Calculated properties

Ca$_{3}$TiCBi$_{2}$ in P$\bar{6}$m2, #187 by SevenNet-l3i5 (machine-learned potential) => formation energy per atom -0.4 eV per atom
Li$_{2}$TaNbO$_{6}$ in C2, #5 by PBEsol => lattice parameter a 5.039 angstrom, b 9.595 angstrom, unit cell dimension c 5.045 angstrom, ρ 5.350 g/cm^3, average nearest-neighbor distance ⟨d$_{NN}$⟩ 1.979 angstrom, angle β between the conventional lattice vectors a and c 102.4 degrees
InGaO$_{3}$ in R$\bar{3}$, #148, +1.2% isotropic strain within the (0001) plane by HSE06@PBE => calculated bandgap 3.1 eV; vs experimental value: unstrained InGaO3 (β-Ga2O3 type, C2/m): band gap = 3.3 eV (approximate)
CaCdAsI in Pmm2, #25, uniaxial [001] strain of +2% by MACE-MPA-0 (machine-learned potential) => volume 39 Å3/atom
GaBP$_{2}$ in P3m1, #156 by r2SCAN => lowest zone-center optical phonon frequency (negative if imaginary) 128.2 cm-1
ordered VS$_{1.5}$Se$_{0.5}$, 2D sheet by AM05 (remark: doubtful) => vacuum work function 5.7 eV
VSnS$_{4}$ in P2/m, #10, uniaxial [001] strain of +1.6% by r2SCAN => density of states within about 0.2 eV of the Fermi energy 0.473 states/eV per atom, spin polarization near the Fermi level 70.66 %, maximum spin magnetic moment on a single atom 1.196 μB
WCrP$_{2}$Cl$_{2}$ in P$\bar{6}$m2, #187 by rev-vdW-DF2 => density of states within about 0.2 eV of the Fermi energy 0.830 states/eV per atom
CuSnO$_{2}$, 2D sheet by PBEsol => density of states within about 0.2 eV of the Fermi energy 0.241 states/eV per atom
MnSnTi$_{2}$O$_{6}$ in R3, #146 by SCAN => net spin moment 0.5 μB/atom
Sc$_{3}$CdC in Pm$\bar{3}$m, #221 by SCAN => formation energy per atom -0.6 eV per atom
Ga$_{5}$AlP$_{6}$ in P3m1, #156 by r²SCAN+D3(BJ) => m$_{h}$* (harmonic average over directions) 0.253 m_0
K$_{3}$ClBr$_{2}$ in P$\bar{6}$m2, #187, ordered, space group P$\bar{6}$m2, 19% unlike pairs by PBEsol+D3 (remark: doubtful: it includes the strain energy of another functional's geometry) => E − E(P$\bar{6}$m2 order, 38% unlike pairs) 1.885 meV per atom
MoSe$_{2}$, 2D sheet by SCAN => EA 4.0 eV
SrTl in Pm$\bar{3}$m, #221, +2.4% isotropic strain within the (001) plane by PBEsol => volume 34 Å3/atom; vs experimental value: unstrained SrTl (Pm-3m): volume = 32.92 Å³/atom (diffraction)
graphane (CH) in P$\bar{3}$m1, #164, +1.5% [11$\bar{2}$0]/[1$\bar{1}$00] shear strain by HSE06@PBE => calculated smallest valence-to-conduction band gap at the same k-point 4.792 eV